Calculated properties

(320) RuMgN2 surface (Pna21, No. 33) / DFT (r2SCAN) / E_vac − E_F: 3.99 eV
(331) AgZr3 surface (Pm-3m, No. 221) / r2SCAN+rVV10 / E_vac − E_F: 3.68 eV
(001) Sc2CsTe4 surface (P2/m, No. 10) / DFT (r2SCAN) / E_vac − E_F: 2.49 eV
(0001) 2H-TaS2 surface / r2SCAN+rVV10 / E_vac − E_F: 6.00 eV; vs expt.: TaS2 (P63/mmc): work function = 5.6 eV
Li2AgAu (Fm-3m), (111) surface / DFT (PBEsol) / E_vac − E_F: 3.55 eV
(100) Mn2GeTe4 surface (Pnma, No. 62) / DFT (r2SCAN) / E_vac − E_F: 5.01 eV
(110) B2 AlCo surface (Pm-3m, No. 221) / DFT (r2SCAN) / E_vac − E_F: 4.99 eV
(110) half-Heusler IrTaGe surface / DFT (r2SCAN) / E_vac − E_F: 4.46 eV
CuIrTe2 (P-3m1), (10-12) surface / DFT (PBEsol) / E_vac − E_F: 4.74 eV
(011) Co3P surface (Pnma, No. 62) / DFT (r2SCAN) / E_vac − E_F: 4.73 eV
(310) ordered W0.75Mo0.25 surface (Pm-3n, No. 223) / r2SCAN+rVV10 / E_vac − E_F: 4.55 eV
Gd2Fe3Ni7 (C2/m), (112) surface / DFT (r2SCAN) / E_vac − E_F: 3.88 eV